{"compound": "Sc8HfN6", "space_group": "R-3, rhombohedral", "method": "r2SCAN", "phonon-limited resistivity at 300 K along the best direction in r2SCAN [μΩ cm]": 17.55}
{"compound": "Y3As2Se", "space_group": "Immm, orthorhombic", "method": "r2SCAN", "phonon-limited resistivity at 300 K along the best direction in r2SCAN [μΩ cm]": 16.31, "ratio of the highest to the lowest resistivity by direction in r2SCAN": 1.07, "phonon-limited resistivity at 77 K by Ziman's formula in r2SCAN [μΩ cm]": 2.40, "rise of the phonon-limited resistivity with temperature at 300 K in r2SCAN [% per K]": 0.365, "Drude lifetime of the electrons at 300 K in r2SCAN [fs]": 15.9, "plasma energy in r2SCAN [eV]": 4.26}
{"compound": "Zr2NbC3", "space_group": "Pnma, orthorhombic", "method": "r2SCAN", "phonon-limited resistivity at 300 K along the best direction in r2SCAN [μΩ cm]": 30.16}
{"compound": "Zr3Tc2Zn", "space_group": "P-3m1, trigonal", "method": "r2SCAN", "phonon-limited resistivity at 300 K along the best direction in r2SCAN [μΩ cm]": 18.09, "ratio of the highest to the lowest resistivity by direction in r2SCAN": 1.01, "phonon-limited resistivity at 77 K by Ziman's formula in r2SCAN [μΩ cm]": 2.68, "rise of the phonon-limited resistivity with temperature at 300 K in r2SCAN [% per K]": 0.364, "Drude lifetime of the electrons at 300 K in r2SCAN [fs]": 16.2, "plasma energy in r2SCAN [eV]": 4.08}
{"compound": "WAs2 (tungsten diarsenide)", "space_group": "C2/m, monoclinic", "method": "r2SCAN", "phonon-limited resistivity at 300 K along the best direction in r2SCAN [μΩ cm]": 37.82, "ratio of the highest to the lowest resistivity by direction in r2SCAN": 3.64, "phonon-limited resistivity at 77 K by Ziman's formula in r2SCAN [μΩ cm]": 11.25, "rise of the phonon-limited resistivity with temperature at 300 K in r2SCAN [% per K]": 0.357, "Drude lifetime of the electrons at 300 K in r2SCAN [fs]": 7.8, "plasma energy in r2SCAN [eV]": 3.07}
{"compound": "TaNb4C4", "space_group": "I4/m, tetragonal", "method": "r2SCAN", "phonon-limited resistivity at 300 K along the best direction in r2SCAN [μΩ cm]": 30.37}
{"compound": "Hf5ZrN5", "space_group": "C2/m, monoclinic", "method": "r2SCAN", "phonon-limited resistivity at 300 K along the best direction in r2SCAN [μΩ cm]": 29.72}
{"compound": "Sc3SiSe2", "space_group": "Immm, orthorhombic", "method": "r2SCAN", "phonon-limited resistivity at 300 K along the best direction in r2SCAN [μΩ cm]": 16.70, "ratio of the highest to the lowest resistivity by direction in r2SCAN": 1.28, "phonon-limited resistivity at 77 K by Ziman's formula in r2SCAN [μΩ cm]": 2.17, "rise of the phonon-limited resistivity with temperature at 300 K in r2SCAN [% per K]": 0.385, "Drude lifetime of the electrons at 300 K in r2SCAN [fs]": 16.5, "plasma energy in r2SCAN [eV]": 3.93}
{"compound": "Pm3CO2", "space_group": "C2/c, monoclinic", "method": "r2SCAN", "phonon-limited resistivity at 300 K along the best direction in r2SCAN [μΩ cm]": 21.42}
{"compound": "C40 niobium disilicide", "space_group": "P6_222, hexagonal", "method": "r2SCAN", "phonon-limited resistivity at 300 K along the best direction in r2SCAN [μΩ cm]": 21.27, "ratio of the highest to the lowest resistivity by direction in r2SCAN": 1.86, "phonon-limited resistivity at 77 K by Ziman's formula in r2SCAN [μΩ cm]": 2.48, "rise of the phonon-limited resistivity with temperature at 300 K in r2SCAN [% per K]": 0.411, "Drude lifetime of the electrons at 300 K in r2SCAN [fs]": 13.2, "plasma energy in r2SCAN [eV]": 3.47, "experiment": "plasma energy = 2.3 eV (Drude fit to optical constants)"}
{"compound": "LiCa2Al3", "space_group": "R-3m, rhombohedral", "method": "r2SCAN", "phonon-limited resistivity at 300 K along the best direction in r2SCAN [μΩ cm]": 17.37, "ratio of the highest to the lowest resistivity by direction in r2SCAN": 2.13, "phonon-limited resistivity at 77 K by Ziman's formula in r2SCAN [μΩ cm]": 2.46, "rise of the phonon-limited resistivity with temperature at 300 K in r2SCAN [% per K]": 0.380, "Drude lifetime of the electrons at 300 K in r2SCAN [fs]": 9.6, "plasma energy in r2SCAN [eV]": 4.91}
{"compound": "MgHf4N5", "space_group": "I4/m, tetragonal", "method": "r2SCAN", "phonon-limited resistivity at 300 K along the best direction in r2SCAN [μΩ cm]": 11.45}
{"compound": "Lu4S3", "space_group": "R-3m, rhombohedral", "method": "r2SCAN", "phonon-limited resistivity at 300 K along the best direction in r2SCAN [μΩ cm]": 55.88}
{"compound": "Sc4ZrN4", "space_group": "C2/m, monoclinic", "method": "r2SCAN", "phonon-limited resistivity at 300 K along the best direction in r2SCAN [μΩ cm]": 14.01, "ratio of the highest to the lowest resistivity by direction in r2SCAN": 3.11, "phonon-limited resistivity at 77 K by Ziman's formula in r2SCAN [μΩ cm]": 0.80, "rise of the phonon-limited resistivity with temperature at 300 K in r2SCAN [% per K]": 0.492, "Drude lifetime of the electrons at 300 K in r2SCAN [fs]": 19.5, "plasma energy in r2SCAN [eV]": 3.67}
{"compound": "SmMg2Ga4", "space_group": "Immm, orthorhombic", "method": "r2SCAN", "phonon-limited resistivity at 300 K along the best direction in r2SCAN [μΩ cm]": 18.43}
{"compound": "alpha-thorium dicarbide", "method": "r2SCAN", "phonon-limited resistivity at 300 K along the best direction in r2SCAN [μΩ cm]": 7.84}
{"compound": "SrCaZn3", "space_group": "Cmcm", "method": "r2SCAN", "phonon-limited resistivity at 300 K along the best direction in r2SCAN [μΩ cm]": 20.64, "ratio of the highest to the lowest resistivity by direction in r2SCAN": 1.87, "phonon-limited resistivity at 77 K by Ziman's formula in r2SCAN [μΩ cm]": 5.75, "rise of the phonon-limited resistivity with temperature at 300 K in r2SCAN [% per K]": 0.346, "Drude lifetime of the electrons at 300 K in r2SCAN [fs]": 8.4, "plasma energy in r2SCAN [eV]": 4.54}
{"compound": "Ho3Ni6Ga2", "space_group": "Im-3m, cubic", "method": "r2SCAN", "phonon-limited resistivity at 300 K along the best direction in r2SCAN [μΩ cm]": 101.88}
{"compound": "Nb2S", "space_group": "P4/nmm", "method": "r2SCAN", "phonon-limited resistivity at 300 K along the best direction in r2SCAN [μΩ cm]": 48.40, "ratio of the highest to the lowest resistivity by direction in r2SCAN": 4.02, "phonon-limited resistivity at 77 K by Ziman's formula in r2SCAN [μΩ cm]": 9.75, "rise of the phonon-limited resistivity with temperature at 300 K in r2SCAN [% per K]": 0.368, "Drude lifetime of the electrons at 300 K in r2SCAN [fs]": 5.8, "plasma energy in r2SCAN [eV]": 3.62}
{"compound": "La3Os", "space_group": "Pnma", "method": "r2SCAN", "phonon-limited resistivity at 300 K along the best direction in r2SCAN [μΩ cm]": 491.05, "ratio of the highest to the lowest resistivity by direction in r2SCAN": 1.25, "phonon-limited resistivity at 77 K by Ziman's formula in r2SCAN [μΩ cm]": 131.4, "rise of the phonon-limited resistivity with temperature at 300 K in r2SCAN [% per K]": 0.337, "Drude lifetime of the electrons at 300 K in r2SCAN [fs]": 3.4, "plasma energy in r2SCAN [eV]": 1.60}
{"compound": "SrTa2Os2", "space_group": "I4/mmm, tetragonal", "method": "r2SCAN", "phonon-limited resistivity at 300 K along the best direction in r2SCAN [μΩ cm]": 34.55, "ratio of the highest to the lowest resistivity by direction in r2SCAN": 1.07, "phonon-limited resistivity at 77 K by Ziman's formula in r2SCAN [μΩ cm]": 6.75, "rise of the phonon-limited resistivity with temperature at 300 K in r2SCAN [% per K]": 0.350, "Drude lifetime of the electrons at 300 K in r2SCAN [fs]": 9.3, "plasma energy in r2SCAN [eV]": 3.86}
{"compound": "YRuB2", "space_group": "Pnma", "method": "r2SCAN", "phonon-limited resistivity at 300 K along the best direction in r2SCAN [μΩ cm]": 194.80, "ratio of the highest to the lowest resistivity by direction in r2SCAN": 1.19, "phonon-limited resistivity at 77 K by Ziman's formula in r2SCAN [μΩ cm]": 25.05, "rise of the phonon-limited resistivity with temperature at 300 K in r2SCAN [% per K]": 0.414, "Drude lifetime of the electrons at 300 K in r2SCAN [fs]": 5.2, "plasma energy in r2SCAN [eV]": 2.09}
{"compound": "ScNi4In", "space_group": "F-43m, cubic", "method": "r2SCAN", "phonon-limited resistivity at 300 K along the best direction in r2SCAN [μΩ cm]": 23.46}
{"compound": "TlBa5I4", "space_group": "I4/m", "method": "r2SCAN", "phonon-limited resistivity at 300 K along the best direction in r2SCAN [μΩ cm]": 72.21}
{"compound": "titanium aluminium carbide 312 MAX phase", "method": "r2SCAN", "phonon-limited resistivity at 300 K along the best direction in r2SCAN [μΩ cm]": 12.36, "ratio of the highest to the lowest resistivity by direction in r2SCAN": 5.21, "phonon-limited resistivity at 77 K by Ziman's formula in r2SCAN [μΩ cm]": 1.03, "rise of the phonon-limited resistivity with temperature at 300 K in r2SCAN [% per K]": 0.457, "Drude lifetime of the electrons at 300 K in r2SCAN [fs]": 26.6, "plasma energy in r2SCAN [eV]": 3.29}
{"compound": "cubic Laves phase terbium dialuminide", "method": "r2SCAN", "phonon-limited resistivity at 300 K along the best direction in r2SCAN [μΩ cm]": 44.67}
{"compound": "famatinite-type Cu3SbSe4", "method": "r2SCAN", "phonon-limited resistivity at 300 K along the best direction in r2SCAN [μΩ cm]": 65.52}
{"compound": "Cu2Se3", "space_group": "Pmma, orthorhombic", "method": "r2SCAN", "phonon-limited resistivity at 300 K along the best direction in r2SCAN [μΩ cm]": 53.09}
{"compound": "Sm4IrTl", "space_group": "F-43m, cubic", "method": "r2SCAN", "phonon-limited resistivity at 300 K along the best direction in r2SCAN [μΩ cm]": 232.96, "ratio of the highest to the lowest resistivity by direction in r2SCAN": 1.00, "phonon-limited resistivity at 77 K by Ziman's formula in r2SCAN [μΩ cm]": 51.38, "rise of the phonon-limited resistivity with temperature at 300 K in r2SCAN [% per K]": 0.341, "Drude lifetime of the electrons at 300 K in r2SCAN [fs]": 7.2, "plasma energy in r2SCAN [eV]": 1.71}
{"compound": "Dy4Bi3Te", "space_group": "I4/mmm", "method": "r2SCAN", "phonon-limited resistivity at 300 K along the best direction in r2SCAN [μΩ cm]": 25.11}
{"compound": "HfZrC", "space_group": "Imma, orthorhombic", "method": "r2SCAN", "phonon-limited resistivity at 300 K along the best direction in r2SCAN [μΩ cm]": 22.73, "ratio of the highest to the lowest resistivity by direction in r2SCAN": 1.40, "phonon-limited resistivity at 77 K by Ziman's formula in r2SCAN [μΩ cm]": 3.26, "rise of the phonon-limited resistivity with temperature at 300 K in r2SCAN [% per K]": 0.410, "Drude lifetime of the electrons at 300 K in r2SCAN [fs]": 22.5, "plasma energy in r2SCAN [eV]": 2.88}
{"compound": "Sc5P4S", "space_group": "I4/m, tetragonal", "method": "r2SCAN", "phonon-limited resistivity at 300 K along the best direction in r2SCAN [μΩ cm]": 13.43, "ratio of the highest to the lowest resistivity by direction in r2SCAN": 1.07, "phonon-limited resistivity at 77 K by Ziman's formula in r2SCAN [μΩ cm]": 1.01, "rise of the phonon-limited resistivity with temperature at 300 K [% per K]": 0.418, "Drude lifetime of the electrons at 300 K in r2SCAN [fs]": 25.2, "plasma energy in r2SCAN [eV]": 3.71}